C11b Cr$_{2}$Al (No. 139) by hybrid DFT (HSE06) -> calculated band gap 0.00 eV
Zr2PdS6 (P-1) by SCAN0 -> calculated band gap 2.38 eV
C3H12BN (R3m), at 3 GPa by DD-RSH-CAM -> calculated band gap 10.35 eV
tetragonal ordered Cd$_{0.2}$Hg$_{0.8}$Se (No. 82), -4.5% equibiaxial strain in (001), other strain components zero by hybrid DFT (HSE06) -> calculated band gap 0.24 eV
W2S3Se (R3m), R3m order with 20% unlike pairs by HSE06+D3(BJ) -> calculated band gap 0.77 eV
ilmenite-type LiNbO3 (R-3), +2.25% uniaxial strain along [1-100] by hybrid DFT (HSE06) -> calculated band gap 5.52 eV; vs experiment: unstrained LiNbO3 (R3c): optical gap = 3.8 eV (single crystal, approximate, absorption edge at 330 nm)
hexagonal YSi$_{2}$, +3.38% [1$\bar{1}$00]/[11$\bar{2}$0] shear strain by AM05 -> calculated band gap 0.00 eV; vs experiment: unstrained YSi2 (phase not stated): band gap = 0 eV (metallic, no gap)
orthorhombic Pb$_{2}$GeS$_{3}$ (No. 38), with the lattice vectors of Pb$_{2}$SnS$_{3}$ by DFT (r2SCAN) -> calculated band gap 1.33 eV
rhombohedral Ag$_{3}$AsO$_{4}$ (No. 161), -1% uniaxial deformation along [11$\bar{2}$0] by CAM-B3LYP -> calculated band gap 4.48 eV; vs experiment: Ag3AsO4 (P-43n): optical gap = 1.55 eV (from a Tauc plot for direct transitions, at an unstated temperature, by diffuse reflectance, on a powder)
orthorhombic Ga$_{2}$O$_{3}$ (No. 61) by hybrid DFT (HSE06) -> calculated band gap 4.42 eV; vs experiment: Ga2O3 (C2/m): band gap = 4.9 eV (direct)
VWS4 (Cm) by r²SCAN+D3(BJ) -> calculated band gap 0.00 eV
CaAu4In2 (I4/mmm), -3% biaxial strain in the (100) plane by M06-SX -> calculated band gap 0.00 eV
hexagonal MoAu$_{5}$ (No. 189), under biaxial strain of +1% in the (0001) plane by hybrid DFT (HSE06) -> calculated band gap 0.00 eV
UAl2 (Fd-3m), +3% uniaxial strain along [001], other dimensions held by hybrid DFT (HSE06) -> calculated band gap 0.00 eV; vs experiment: unstrained UAl2 (Fd-3m): band gap = 0 eV (a metal, no gap)
Ag2SbInTe4 (C2), on the lattice of Ag2SbGaTe4 by hybrid DFT (HSE06) -> calculated band gap 0.93 eV
Li3AsO4 (P-43n), +3% biaxial strain in the (001) plane, other dimensions held by PBE0-1/3 -> calculated band gap 7.41 eV